C5H9N3 (P21/c): theory against experiment

Volume: calculated: r²SCAN+rVV10 7.33 Å³/atom | lab: 7.97 Å³/atom (213 K, diffraction)